formula, space group, system, lab value, method, remark, result
ordered Ge₀.₇Si₀.₃, R3m, -, -, SevenNet-l3i5 (machine-learned potential), -, bulk modulus 71 GPa
NbTiSi4, Amm2, -, -, DFT (PBEsol), -, density of states within about 0.2 eV of the Fermi level 0.419 states/eV per atom
KPt₂S₃, R3̄m, -, -, PET-OMAD-S (machine-learned potential), -, formation energy -0.7 eV per atom
Cu₂Pt, P3̄m1, -, -, WC, -, density of states within about 0.2 eV of the Fermi level 0.363 states/eV per atom; mean Fermi velocity 8.127 10⁵ m/s
BiSb₃Te₆, R3m, ε_biax = +0.5% in the (0001) plane, "unstrained BiSb3Te6 (alloy, R-3m): band gap 0.17 eV (FTIR absorption edge)", DFT-LDA, -, calculated band gap 0.0 eV
ordered AlP₀.₅As₀.₂₅Sb₀.₂₅, Cm, uniaxial strain ∥ [010]: +3%, -, PBE+D3, -, electron effective mass 0.36 electron masses
ordered Ga₀.₅Al₀.₅Sb, R3m, -, -, AM05, -, volume 29 Å³ per atom
SeSn₃Te₂, P3̄m1, "-2.25% biaxial strain parallel to (0001), zero out-of-plane strain", -, DFT (PBEsol), -, calculated band gap 0.0 eV
Al₅As₆In, P3m1, -, -, PBE0, -, calculated band gap 2.3 eV
FeRu, Pm3̄m, -, -, PW91, -, density of states within about 0.2 eV of the Fermi level 1.393 states/eV per atom; mean Fermi velocity 3.781 10⁵ m/s; spin polarisation near the Fermi level -19.44 %; shear modulus (Hill average) 92.11 GPa; Young's modulus (Hill average) 243.0 GPa; elastic constant C11 282.7 GPa
Al₂BiFeO₆, R3, -, -, DFT (PBEsol), not the ground state, magnetic moment 0.5 μB per atom
ordered In₀.₅Ga₀.₅N, P3m1, under 2 GPa pressure, -, r2SCAN meta-GGA, -, volume 13 Å³ per atom
ordered W₀.₅Mo₀.₅O₃, P4mm, under 9 GPa pressure, -, PET-MAD-S 1.6 (machine-learned potential), without LO-TO splitting, highest zone-center phonon 1054 cm⁻¹
CaH12O6Br2, P321, -, -, DFT (PBEsol), -, calculated smallest direct gap 4.152 eV
MnNiPdPt, Pmmm, -, -, DFT-LDA, -, density of states at the Fermi level 0.985 states/eV per atom; mean Fermi velocity 3.030 10⁵ m/s; spin polarisation near the Fermi level -0.86 %; largest spin moment on one atom 3.508 μB
KNi₂Se₂, I4/mmm, "+2% biaxial strain parallel to (001), zero out-of-plane strain", -, DFT (PBEsol), -, mean distance to the nearest neighbour 2.562 Å; shortest distance from Ni to its first shell of neighbours 2.356 Å; longest distance from Ni to its first shell of neighbours 2.356 Å
Hf₃Se₈Ta₂Te₂, P3m1, under 0.5 GPa pressure, -, PBE+D3(BJ), -, density of states within about 0.4 eV of the Fermi level 0.383 states/eV per atom
Al₂Ga₂N₃P, Pm, -, -, PET-MAD-S 1.6 (machine-learned potential), without LO-TO splitting, highest zone-center phonon 663 cm⁻¹
Ruddlesden-Popper O₄Sr₂Ti, -, -, "electronic permittivity 4.5 (powder, infrared reflectivity fit)", DFT (PBE), -, lowest optical phonon at the zone centre (negative if imaginary) 102.2 cm⁻¹; mean electronic relative permittivity 4.999; long-wavelength refractive index (mean over directions) 2.236; birefringence (extraordinary less ordinary index) -0.074
HfO₅Sc₂, Cmc2₁, uniaxial strain ∥ [100]: -3.6%, -, WC, doubtful, hole mass (harmonic mean over directions) 1.186 m_e
Ba3HfTi2O9, P4mm, -1% uniaxial strain along [001], -, MACE-MPA-0 (machine-learned potential), doubtful, "energy relative to the unstrained cell 0.424 meV/atom; uniaxial stress, positive in tension -1.098 GPa"
Sc3AlN4, R-3m, -2% uniaxial strain along [11-20], -, DFT (PBEsol), -, volume 10 Å³ per atom
ordered Zn₀.₅Cd₀.₅O, P4/mmm, -, -, DFT-LDA, -, lowest optical phonon at the zone centre (negative if imaginary) -45.47 cm⁻¹
HfTa3Cr2C6, C2, spins alternating (001) planes, -, DFT (PBE), doubtful: it includes the strain energy of another functional's geometry, energy relative to the ferromagnetic start 41.14 meV per Cr atom
Sc2O2Se, I4/mmm, -, -, DFT-LDA, -, formation energy -3.2 eV per atom
O₄TiV, P2₁/m, "-4.5% biaxial strain parallel to (100), zero out-of-plane strain", -, PBE+U, -, electron effective mass 1.55 electron masses
ordered YIn₀.₅Ga₁.₅N₃, P31m, ε_biax = -2% in the (0001) plane, -, HSE06@PBE, -, calculated band gap 2.1 eV
ordered Hf₀.₅Zr₀.₅N, C2/m, "uniaxially strained by +3% along [100], zero transverse strain", -, DFT (PBE), -, mean distance to the nearest neighbour 2.278 Å; shortest distance from N to its first shell of neighbours 2.264 Å; longest distance from N to its first shell of neighbours 2.347 Å
L12 NiPt₃, Pm3̄m, ε_biax = -0.5% in the (001) plane, -, MEAM (force field), -, volume 14 Å³ per atom
L12 Au₃Ni, -, under 4 GPa pressure, -, DFT (PBE), -, volume 16 Å³ per atom
fluorite CaF₂, -, uniaxial strain ∥ [001]: +3%, unstrained CaF2 (Fm-3m): electronic permittivity 2.04, DFT (PBEsol), -, lowest optical phonon at the zone centre (negative if imaginary) 241.5 cm⁻¹; mean electronic relative permittivity 2.303
ordered Nb₁.₅Ta₁.₅Al, R32, cell parameters taken from Nb₃Mo₃Al₂, -, DFT (PBEsol), -, mean distance to the nearest neighbour 2.587 Å; mean distance from the Ta site to its 14 nearest neighbours 2.921 Å